At the DFT-r2SCAN level, a (001)-oriented B1 FRb surface (film thickness 14.4 Å) shows a computed smallest direct gap of 5.744 eV. Measurements on bulk FRb (cubic NaCl, Fm-3m) find a band gap of 10.0 eV.
According to DFT-HSE06, a (11$\bar{2}$0)-oriented wurtzite InN surface (film thickness 5.3 Å) has a computed smallest direct gap of 1.298 eV. When bulk InN (wurtzite, P63mc) is measured, the band gap is 0.7 eV (298 K, approximate).
At the HSE06@PBE level, the (110) surface of GaAlN2 (space group P4/mmm) (12.4 Å film) shows a computed smallest direct gap of 2.716 eV.
According to PW91, K$_3$P (space group P6$_3$/mmc) has a computed smallest direct gap of 0.314 eV.
At the vdW-DF-cx level, a 2D sheet of S$_{10}$Sn$_3$Ti$_2$ (space group C2/m) (1-layer-thick film) shows a computed smallest direct gap of 0.902 eV.
At the PBE+D3 level, a 2D sheet of BiI$_6$Sb (space group R3) (1-layer-thick film) shows a computed smallest direct gap of 2.466 eV.
At the RPBE level, a slab cut parallel to the (110) plane of MgO (≈10-Å-thick layer) shows a computed smallest direct gap of 2.113 eV.
According to DFT-HSE06, a sheet of SnBiSbTe4 (space group R3m) (1 layer) has a computed smallest direct gap of 1.097 eV.
At the DFT-HSE06 level, a (110)-oriented HfO$_4$Ti surface (space group I4$_1$md) (film thickness 4.7 Å) shows a computed smallest direct gap of 5.534 eV.
At the HSEsol level, a slab cut parallel to the (110) plane of CsI (ca. 11 Å thick, outermost cesium exchanged for thallium) shows a computed smallest direct gap of 3.592 eV.
At the DFT-PBE level, a (11$\bar{2}$0)-oriented As$_3$Ga$_5$P$_2$ surface (space group R3m) (film thickness 3.9 Å) shows a computed smallest direct gap of 1.914 eV. Measurements on bulk GaAs0.6P0.4 (alloy, F-43m) find a band gap of 1.91 eV (300 K).
At the DFT-PBE level, a (110)-oriented rock-salt BaTe surface (film thickness 9.8 Å) shows a computed smallest direct gap of 2.259 eV.